First-principles data

* Bi2Te3, neutral Bi-on-Te antisite (6-fold site) in a sheet, 35-atom cell: PBEsol work function 5.2 eV
* YNi2B2C in I4/mmm, (100) surface, 3.5 Å film: rev-vdW-DF2 work function 4.6 eV
* TaMoSe2S2 in Cm, sheet, 1 layer: PBE+D3(BJ) (remark: doubtful) work function 5.4 eV
* tetragonal WGeSi(100) slab in I4mm, no. 107, 6.6 Å thick film: revPBE work function 4.7 eV
* orthorhombic Ti2Nb3CN4(010) slab in Immm, no. 71, 6.5 Å thick film: PBE work function 3.1 eV
* Cu2Sb, (001) thin film, thickness t ≈ 12 Å: rev-vdW-DF2 work function 4.7 eV
* monoclinic ordered CoGe0.5Si0.5(100) slab in P21, no. 4, 4.5 Å thick film: PBE work function 4.5 eV
* TaTiSi2, (010) thin film, thickness ≈ 10 Å, indices referred to the ordered cell, Nb substituted for the outermost Ta: PBEsol work function 4.1 eV
* Ta2PdS6 in C2/m, sheet, 1 layer: LDA work function 5.8 eV
* tetragonal W2Mo(001) slab in I4/mmm, no. 139, 9.4 Å thick film: BLYP work function 3.3 eV
* L10 NiFe in P4/mmm, (110) surface, 7.0 Å film: PBEsol work function 4.7 eV
* 1T-VTe2 in P-3m1, sheet, 2 layers: r2SCAN+rVV10 work function 5.0 eV [lab value: VTe2 (P-3m1): work function 4.7 eV (film, 1 layer, (001) face, 300 K, synchrotron photoemission)]